spinel Co₃O₄ by PBEsol (remark: doubtful) -> mass per unit volume 6.430 g/cm³, average nearest-neighbor distance ⟨dNN⟩ 1.868 Å, lattice parameter a 7.923 Å, mean first-shell distance ⟨R⟩ for the Co site 1.892 Å [measured: density 6.07 g/cm³ (288 to 298 K), a = 8.083 Å (normal spinel, powder XRD)]